DFT results

## ScTiCu4ZnAl in P4/mmm
DFT-PBEsol results
c33: 162.4 GPa
c44: 90.13 GPa
ν_VRH: 0.312
longitudinal wave speed c_L in a polycrystal: 5.538 km s⁻¹
transverse sound velocity v_t of the polycrystalline aggregate: 2.897 km s⁻¹
Debye temperature from elastic wave velocities: 403.9 K

## In2Al2N3Sb in Pm, +3% biaxial strain in the (100) plane
DFT-r2SCAN results
frequency of the lowest Γ-point optical mode (negative values denote imaginary frequencies): 60.15 cm⁻¹

## ordered Cd0.2Zn0.8Se0.2Te0.8 in R3m
DFT-r2SCAN results
average volume per atom: 28.6 Å^3/atom

## TaNi2Al in Fm-3m, +1% biaxial strain in the (001) plane, other dimensions held
EAM (force field) results
frequency of the lowest Γ-point optical mode (negative values denote imaginary frequencies): 172.6 cm⁻¹

## BaSbO3 in R-3, -2.25% biaxial strain in the (11-20) plane, other dimensions held
HISS+SOC results
remark: without LO-TO splitting
highest-frequency Γ mode without LO–TO splitting: 733 cm⁻¹
measured: unstrained BaSbO3 (breathing-distorted cubic perovskite, Fm-3m): highest zone-centre phonon = 672 cm⁻¹ (powder, Raman scattering)

## Li5AgCu4 intermetallic in Cmmm, -0.75% uniaxial strain along [100]
HSE12 results
theoretical bandgap: 0.00 eV

## Ga3B2P5 in R3m
optB86b-vdW results
remark: doubtful: it includes the strain energy of another functional's geometry
E_f: -0.19 eV/atom

## Fe3N2 in I4/mmm, +0.75% uniaxial strain along [100]
DFT-HSE06 results
remark: not the ground state
DOS within ~0.4 eV of E_F: 0.326 states/eV per atom
maximum site-projected spin moment: 3.767 μ_B
total energy per atom referenced to zero strain: 0.528 meV per atom
uniaxial stress (+ tensile, − compressive): 2.019 GPa

## Sb2OSeS in P1
MS1 results
remark: doubtful: the cells may differ in a second way, such as a distortion that only some of them made, so their differences needn't come from the stated change
theoretical bandgap: 1.14 eV

## GeSi3 in Cm
DFT-HSE06 results
theoretical minimum direct band gap: 1.419 eV

## calcium copper oxide CaCuO2 in P4/mmm, +1.6% biaxial strain in the (110) plane
DFT-HSE06 results
DOS within ~0.2 eV of E_F: 0.140 states/eV per atom

## Sr2CAs2ClBr in Cm, -0.5% uniaxial strain along [010]
DFT-r2SCAN results
frequency of the lowest Γ-point optical mode (negative values denote imaginary frequencies): 38.07 cm⁻¹